Calculated properties

| Formula | Space group | System | Functional | Remark | Result | measured |
|---|---|---|---|---|---|---|
| rocksalt potassium bromide | - | - | r²SCAN | - | mean electronic relative permittivity 2.445; long-wavelength refractive index (mean over directions) 1.564; birefringence (extraordinary less ordinary index) 0.000 | electronic permittivity 2.33 (NaCl type), refractive index 1.5898 (at 404.656 nm, 295.15 K) |
| Ti2Cu3Ag3 | Pmm2 | 1 + 1 superlattice | GGA-PBEsol | - | calculated band gap 0.0 eV | - |
| SnZnS2 | - | two-dimensional (2D) nanosheet, bilayer, 180° twist, S on top of S | HISS | - | calculated band gap 0.0 eV | - |
| rhombohedral Pt2Co3Cu3 | R-3m | 2/2 SL | MACE-MPA-0 (machine-learned potential) | - | formation energy -0.1 eV per atom | - |
| tetragonal NbFeNi2 | P4/mmm | - | RPA@PBEsol | doubtful: it includes the strain energy of another functional's geometry | formation energy -0.1 eV per atom | - |
| monoclinic Cd3Zn3SeSTe4 | Pm | 1/1 SL | PBE0@PBE | - | calculated band gap 1.8 eV | - |
| tetragonal barium hydride iodide | P4/nmm | - | GGA-PBEsol | - | formation energy -1.4 eV per atom | - |
| hexagonal yttrium disilicide | - | - | HSE | - | volume 19 Å³ per atom | volume 17.53 Å³/atom (diffraction) |